Calculated properties

compound; space group; case; method; remark; result; measured
Cu2Ga2STe3; C2; -; RS-DDH; -; "computed maximum gap around the Fermi energy 1.167 eV; computed E_gap (HOMO-LUMO) 1.167 eV"; -
pyrite-type plumbic oxide; No. 205; -; r2SCAN0+SOC; doubtful: the run may have ended in a false, metastable or unconverged electronic or spin state; "computed maximum gap around the Fermi energy 1.030 eV; computed E_gap (HOMO-LUMO) 1.030 eV"; PbO2 (β, P42/mnm): optical gap 1.7 eV
LiMgH3; R-3; Cd substituting for Li, 1 in 8; DFT-HSE06; -; "computed maximum gap around the Fermi energy 3.530 eV; computed E_gap (HOMO-LUMO) 0.000 eV"; -
Sr4Sn4O11; No. 6; Pb on the Sn site (5-fold site), dopant: Pb, 12.5%; LMBJ; -; "computed maximum gap around the Fermi energy 1.704 eV; computed E_gap (HOMO-LUMO) 1.704 eV"; -
Ga2Al4AsSb5; No. 25; -; HISS; -; "computed maximum gap around the Fermi energy 1.502 eV; computed E_gap (HOMO-LUMO) 1.502 eV"; -
Na2Li2IrO4; No. 12; -; DFT (LDA); -; "computed maximum gap around the Fermi energy 1.283 eV; computed E_gap (HOMO-LUMO) 0.000 eV"; -
ZrO2; Pca21; Ba substituting for Zr, 1 in 16; DFT-HSE06; -; "computed maximum gap around the Fermi energy 5.327 eV; computed E_gap (HOMO-LUMO) 5.327 eV"; ZrO2 (phase not stated): band gap 5.8 eV (gate oxide)
Ti3Pt3GeSi2; Imm2; neutral Ti vacancy (site 2 of 2), 36-atom cell; HISS; -; "computed maximum gap around the Fermi energy 0.623 eV; computed E_gap (HOMO-LUMO) 0.000 eV; total spin magnetic moment of the cell 2 μB; largest on-site spin moment 0.139 μB"; -
beta-magnesium molybdate; -; -; BLYP; -; "computed maximum gap around the Fermi energy 3.836 eV; computed E_gap (HOMO-LUMO) 3.836 eV"; optical gap 4.97 eV (the energy at which the edge's Urbach tails converge, from 100 to 500 K, by optical absorption, on a single crystal)
HgCoC4N4Se4; P1; O substituting for N, 1 in 8; DD-r2SCANH; doubtful; computed maximum gap around the Fermi energy 1.483 eV; -
RuAl2; Fddd; -; PBE0; -; "computed maximum gap around the Fermi energy 1.311 eV; computed E_gap (HOMO-LUMO) 1.311 eV"; band gap 0.3 eV (polycrystal, 95% dense, Arrhenius fit of resistivity above 500 K)
BaMgLa2O5; Immm; -; PBEsol+D3(BJ); -; "computed maximum gap around the Fermi energy 2.617 eV; computed E_gap (HOMO-LUMO) 2.617 eV"; -
ordered In0.5Al0.5S; No. 62; Pb on the In site, dopant: Pb, 6.25%; r2SCAN+rVV10; -; "computed maximum gap around the Fermi energy 0.928 eV; computed E_gap (HOMO-LUMO) 0.000 eV"; -
barium bismuth oxyborate (BaBiBO4); No. 12; neutral O interstitial, calculated in a cell of 42 atoms; DSH; -; "computed maximum gap around the Fermi energy 5.231 eV; computed E_gap (HOMO-LUMO) 5.231 eV"; -
MgGa2Se2Te2; No. 1; -; PBE0; -; "computed maximum gap around the Fermi energy 3.086 eV; computed E_gap (HOMO-LUMO) 3.086 eV"; -
Y3CuSiS7; No. 173; Se on the S site (site 1 of 3), 1 of 28 replaced; r2SCAN+SOC; -; "computed maximum gap around the Fermi energy 2.062 eV; computed E_gap (HOMO-LUMO) 2.062 eV"; -